Simulation summary

| Crystal | Symmetry | System | measured | Functional | Result |
|---|---|---|---|---|---|
| Ta3Nb2Ge4 | P21/c | - | - | r2SCAN | bulk modulus B0 173 GPa |
| Pd5Sn | Cmme | - | - | RPBE | RPBE adsorption energy of H -0.40 eV |
| YZrF7 | P21 | - | - | an optimally tuned hybrid (PBE-based, with a spin-orbit correction) | theoretical energy difference ΔEg between the smallest direct and fundamental band gaps using the optimally tuned (OT) hybrid 0.02 eV |
| Sc5TlGa2 | I4/mcm | (112) surface | - | r²SCAN+rVV10 | specific surface energy 1.48 J m-2 |
| Cu5Si2 | C2/m | (31-1)-oriented surface | - | r2SCAN | specific surface energy 1.08 J m-2 |
| Zr2Cu | I4/mcm | - | Zr2Cu (I4/mmm): volume = 19.33 Å³/atom (diffraction) | r2SCAN | V/N 19.0 Å3/atom |
| CdTe2 | Pa-3 | - | CdTe2 (Pa-3): band gap = 1.08 eV (film, indirect gap) | HSE06 | theoretical minimum direct band gap 1.30 eV; theoretical band-gap energy (incl. SOC) 0.98 eV |
| Zr4N | Cmce | (010)-oriented surface | - | r2SCAN | specific surface energy 1.71 J m-2 |